{"compound": "NbWMo2", "space_group": "P2/m", "system": "+2% (001) biaxial strain, out-of-plane dimension fixed", "method": "PBE", "electronic density of states near the Fermi level (within about 0.2 eV) [states/eV per atom]": 0.483, "average electron speed at the Fermi level [10⁵ m/s]": 6.865, "strain energy per atom [meV atom⁻¹]": 21.77, "⟨σ∥⟩ (tension positive) [GPa]": 10.12}
{"compound": "PbI2", "system": "ultrathin sheet", "method": "LDA", "effective mass of electrons [m0]": 0.23}
{"compound": "GeSnO3", "space_group": "Amm2", "system": "in the GeTiO3 lattice", "method": "PBE", "mean nearest-neighbour distance [Å]": 1.956, "mean distance between the tin site and the 4 closest atoms [Å]": 1.965}
{"compound": "HfZr2TiO8", "space_group": "C222", "system": "+1.5% shear strain between [010] and [100]", "method": "PBEsol", "remark": "without LO-TO splitting", "maximum zone-center phonon frequency (no LO-TO splitting) [cm-1]": 812}
{"compound": "CeMg2Si2-type BaPd2As2", "method": "PBE+U", "volume [Å³ per atom]": 22.5}
{"compound": "spinel CdCr2Se4", "space_group": "Fd-3m", "system": "+2% [111] uniaxial strain", "method": "PBE", "volume [Å³ per atom]": 23.1, "observed": "unstrained CdCr2Se4 (Fd-3m): volume 22.12 Å³/atom (diffraction)"}
{"compound": "PbSrSn2O6", "space_group": "Fm-3m", "method": "PBE", "remark": "without LO-TO splitting", "maximum zone-center phonon frequency (no LO-TO splitting) [cm-1]": 766}
{"compound": "ZnTe", "space_group": "Cmcm", "method": "rSCAN", "calculated band gap [eV]": 0.00, "observed": "ZnTe (F-43m): band gap 2.2 eV (approximate)"}
{"compound": "GeC7", "space_group": "P-43m", "method": "HSEsol", "calculated band gap [eV]": 3.39}
{"compound": "Li3Al2", "space_group": "R-3m", "system": "(0001) biaxial strain, ε = +1%", "method": "PBE", "volume [Å³ per atom]": 16.6}
{"compound": "RbH", "space_group": "Fm-3m", "system": "in the CsH lattice", "method": "PBEsol", "mean nearest-neighbour distance [Å]": 3.130, "mean distance between the rubidium site and the 6 closest atoms [Å]": 3.130}
{"compound": "SnS2", "system": "ultrathin sheet, uniaxial ε = +4% along the shortest lattice translation", "method": "PBEsol", "E_vac − E_VBM [eV]": 6.80}
{"compound": "WN", "space_group": "P63mc", "system": "+4.5% biaxial strain in the (0001) plane, other dimensions held", "method": "LDA", "calculated band gap [eV]": 0.00}
{"compound": "InAsNi2O6", "space_group": "R3", "method": "PBEsol", "density ρ [g/cm^3]": 6.552, "mean nearest-neighbour distance [Å]": 1.926, "unit-cell edge length a [Å]": 5.078, "lattice parameter c [Å]": 13.72, "mean distance between the arsenic site and the 6 closest atoms [Å]": 1.883}
{"compound": "AuCoAs", "space_group": "P-62m", "method": "r2SCAN", "remark": "doubtful: the run may have ended in a false, metastable or unconverged electronic or spin state", "electronic density of states near the Fermi level (within about 0.2 eV) [states/eV per atom]": 0.781, "spin polarisation near the Fermi level [%]": -43.51, "maximum local spin moment [μ_B]": 1.616}
{"compound": "SnCdS2", "space_group": "P4mm", "method": "rev-vdW-DF2", "density ρ [g/cm^3]": 5.017, "mean nearest-neighbour distance [Å]": 2.644, "unit-cell edge length a [Å]": 5.032, "lattice parameter c [Å]": 3.859, "mean distance between the cadmium site and the 4 closest atoms [Å]": 2.585}